| compound | space group | system | theory | remark | result | experimental value |
|---|---|---|---|---|---|---|
| AlAs(110) surface | - | thickness t = 10.1 Å | PET-OMAD-S (machine-learned potential) | - | surface energy 0.78 J m⁻² | - |
| Hf2ZrS6 | C2/m | - | optB88-vdW | - | directional harmonic mean hole mass ⟨1/m_h*⟩⁻¹ 0.638 m₀ | - |
| Al2NP(11-20) surface | P3m1 | thickness t = 3.5 Å | DFT (PBEsol) | - | surface energy 0.49 J m⁻² | - |
| AlN | - | neutral interstitial H atom (H_i), calculated in a cell of 36 atoms | mBJ | - | calculated gap between the highest occupied and lowest unoccupied levels 2.728 eV | - |
| InGa2As3(100) surface | Imm2 | thickness t = 6.1 Å | HSEsol | - | calculated bandgap 0.77 eV | - |
| Cd3Zn3S5Se | P3m1 | neutral Zn vacancy (V_Zn) (site 1 of 3), 36-atom cell, μ_i = μ_i(pure element) | MACE-MPA-0 (machine-learned potential) | - | E_f 3.24 eV | - |
| rock-salt SrO | Fm-3m | (110) surface, 3.6 Å film | DFT-LDA | doubtful: it includes the strain energy of another functional's geometry | surface energy 1.06 J m⁻² | - |
| ScInSiGeO7 | P1 | - | HSE03 | - | calculated largest E_g near the Fermi energy 4.614 eV; calculated gap between the highest occupied and lowest unoccupied levels 4.614 eV | - |
| PbSb2O6-type SrSb2O6(11-20) surface | P-31m | thickness t = 5.4 Å | DFT (PBE) | - | calculated bandgap 2.27 eV | bulk SrSb2O6 (P-31m): band gap 5.0 eV (powder, optical) |
| ordered In0.75Ga0.25Se | Pm | free-standing 2D crystal, 2-layer slab | PBE+D3(BJ) | - | cleaving energy 0.31 J m⁻² | - |
| ordered W0.5Mo0.5Se2 | Pm | free-standing 2D crystal, 2-layer slab | SevenNet-0+D3(BJ) (machine-learned potential) | - | cleaving energy 0.56 J m⁻² | - |
| rutile VO2 | P42/mnm | (001) surface, 4.2 Å film | DFT-LDA | - | electron work function 5.00 eV | VO2 (P21/c): work function 4.81 eV |